Computed values

PBE gives F on the O site (6-fold site) in ordered Ba0.5Sr0.5TiO3 (R3m) (8.33% F) a lattice parameter a of 5.690 Å, a lattice parameter c of 13.88 Å, an avg. dopant–NN distance of 2.226 Å and a relative variation of the volume per atom of -0.261 %.
r2SCAN gives Na on the Sn site in Pb2Se2SnTe (C2/m) (1 in 5) a lattice parameter a of 7.624 Å, a lattice parameter b of 13.22 Å, a lattice parameter c of 4.419 Å, a mean dopant–neighbour distance over the 6 closest atoms of 3.111 Å and a relative variation of the volume per atom of -0.794 %.
PBE predicts that C on the B site in BMo3 (Cmcm) (1 in 6) has a lattice parameter a of 3.125 Å, a lattice parameter b of 9.227 Å, a lattice parameter c of 7.320 Å, a mean dopant–neighbour distance over the 8 closest atoms of 2.328 Å and a relative variation of the volume per atom of -0.536 %.
PBE predicts that ordered Hg0.6Zn0.4Se0.4Te0.6 (R3m) has a lattice parameter a of 4.452 Å, a lattice parameter c of 54.80 Å, a density of 6.743 g/cm3, a mean NN distance of 2.672 Å and a shortest interatomic distance of 2.484 Å.
PBE gives aragonite-type lead carbonate a lattice parameter a of 6.282 Å, a lattice parameter b of 5.237 Å, a lattice parameter c of 8.568 Å, a density of 6.296 g/cm3, a mean NN distance of 1.563 Å and a shortest interatomic distance of 1.302 Å. In the lab, it shows a = 6.141, b = 5.179, c = 8.492 Å (diffraction, on the paper's own axes) and a density of 6.58 g/cm³ (cerussite).
PBEsol gives ordered Ga0.875Al0.125P0.375As0.625 (Pm) a lattice parameter a of 6.831 Å, a lattice parameter b of 3.946 Å, a lattice parameter c of 13.08 Å and a lattice angle β of the conventional cell of 100.1 °.
r2SCAN predicts that Ga on the Si site (site 1 of 2) in ordered MgSn0.25Ge0.25Si0.5N2 (P1) (1 in 4) has a lattice parameter a of 5.149 Å, a lattice parameter b of 5.558 Å, a lattice parameter c of 6.634 Å, a mean dopant–neighbour distance over the 4 closest atoms of 1.932 Å and a relative variation of the volume per atom of 1.850 %.
PBE predicts that trigonal cesium antimony bromide has a lattice parameter a of 8.151 Å and a lattice parameter c of 9.954 Å. Measurements on Cs3Sb2Br9 (P-3m1) find a = 7.902, c = 9.712 Å (layered vacancy-ordered perovskite, 300 K, powder XRD).
PBE gives Al on the Ge site (site 5 of 5) in ordered Ge0.625Si0.375 (P3m1) (1 in 20) a lattice parameter a of 3.983 Å, a lattice parameter c of 13.13 Å, a mean dopant–neighbour distance over the 4 closest atoms of 2.457 Å and a relative variation of the volume per atom of 0.249 %.
PBE predicts that Sc on the Hf site in anatase hafnium oxide (1 in 10) has a lattice parameter a of 4.018 Å, a lattice parameter c of 10.54 Å, a mean dopant–neighbour distance over the 6 closest atoms of 2.125 Å and a relative variation of the volume per atom of 0.255 %.
PBEsol gives Al on the Si site in gupeiite (triiron silicide) (1 in 8) a lattice parameter a of 5.548 Å, a mean dopant–neighbour distance over the 8 closest atoms of 2.443 Å and a relative variation of the volume per atom of 0.897 %.
PBEsol predicts that wurtzite CdS (P63mc) has a lattice parameter a of 4.122 Å and a lattice parameter c of 6.707 Å. As measured, CdS (P63mc) has a = 4.16, c = 6.76 Å (wurtzite, 300 K).
PBE predicts that Zn on the Pt site in Cu3Au-type Cu3Pt (1 in 8) has a lattice parameter a of 3.721 Å, a mean dopant–neighbour distance over the 12 closest atoms of 2.615 Å and a relative variation of the volume per atom of -0.447 %.
PBEsol predicts that CaPd5Se (P4/mmm) has a lattice parameter a of 4.047 Å and a lattice parameter c of 7.089 Å.
PBE predicts that CoGeNiSi (P2_1/m) has a lattice parameter a of 5.296 Å, a lattice parameter b of 3.249 Å, a lattice parameter c of 5.916 Å, a density of 7.123 g/cm3, a mean NN distance of 2.304 Å and a lattice angle β of the conventional cell of 90.21 °.
PBE predicts that Mo on the W site in tungsten trioxide (Im-3) (1 in 8) has a lattice parameter a of 7.661 Å, a mean dopant–neighbour distance over the 6 closest atoms of 1.912 Å and a relative variation of the volume per atom of -0.272 %.